DFT results

HSE06@PBE gives molybdenum-site tungsten (site 2 of 4) in ordered MoSe1.25S0.75 [Cm, #8] (substituted fraction x = 1/8) a theoretical width of the largest electronic gap close to EF of 1.372 eV and a theoretical gap between the highest occupied and lowest unoccupied levels of 1.372 eV.

PBE gives antimony-site arsenic in α-Cs3Sb2Cl9 [P321, #150] (substituted fraction x = 1/4) a theoretical width of the largest electronic gap close to EF of 2.266 eV and a theoretical gap between the highest occupied and lowest unoccupied levels of 2.266 eV. In the lab, undoped Cs3Sb2Cl9 (P321) shows an optical gap of 2.86 eV (single crystal, 295 K, UV-vis absorption edge).

PBE predicts that a neutral oxygen-site vacancy (2-fold site) in H3 O9 P3 Sc2 [P63/m, #176] (34-atom host supercell) has a theoretical width of the largest electronic gap close to EF of 3.046 eV and a theoretical gap between the highest occupied and lowest unoccupied levels of 3.046 eV.

r2SCAN+D3(BJ) gives a neutral O vacancy (2-fold site) in Au2O3 [Fdd2] (30-atom cell) a theoretical width of the largest electronic gap close to EF of 0.759 eV and a theoretical gap between the highest occupied and lowest unoccupied levels of 0.759 eV.

PBEsol gives ordered Ga0.8Al0.2As [R3m, #160] a theoretical width of the largest electronic gap close to EF of 0.563 eV and a theoretical gap between the highest occupied and lowest unoccupied levels of 0.563 eV. Measurements on Ga0.8Al0.2As (alloy, F-43m) find a band gap of 1.7 eV (film, host layers of quantum well solar cell).

rSCAN predicts that In6AlAs7 [P1] has a theoretical width of the largest electronic gap close to EF of 0.333 eV and a theoretical gap between the highest occupied and lowest unoccupied levels of 0.333 eV.

SCAN predicts that a neutral Se vacancy in TlAlSSe [R3m] (28-atom cell) has a theoretical width of the largest electronic gap close to EF of 0.441 eV and a theoretical gap between the highest occupied and lowest unoccupied levels of 0.071 eV.

HSE06 gives As substituting for Te (site 2 of 2) in CsRbIn2Te4 [C2] (1 in 16) a theoretical width of the largest electronic gap close to EF of 1.099 eV, a theoretical gap between the highest occupied and lowest unoccupied levels of 0.937 eV, a total spin moment ms of the cell of 1 μB and a largest local magnetic moment (spin contribution) of 0.393 μB.

HSE06@PBE gives Ge1 O8 Si1 Zr2 [Cmm2, #35] a theoretical width of the largest electronic gap close to EF of 4.322 eV and a theoretical gap between the highest occupied and lowest unoccupied levels of 4.322 eV.

rev-vdW-DF2 predicts that tungsten-site niobium in Mo1 S3 Se1 W1 [P3m1, #156] (substituted fraction x = 1/4) has a theoretical width of the largest electronic gap close to EF of 0.584 eV and a theoretical gap between the highest occupied and lowest unoccupied levels of 0.000 eV.

PBEsol0 predicts that sulfur-site arsenic (7-fold site) in Cs2 S3 [Cmc21, #36] (5.56% As doping) (remark: doubtful) has a theoretical width of the largest electronic gap close to EF of 2.278 eV.

HSE06 gives a neutral antimony-on-tellurium antisite defect (next to 4 Bi and 2 Sb) in a sheet of Bi1 Sb1 Te3 (20-atom host supercell) (remark: doubtful) a theoretical width of the largest electronic gap close to EF of 0.817 eV, a total spin moment ms of the cell of 0.500 μB and a largest local magnetic moment (spin contribution) of 0.084 μB.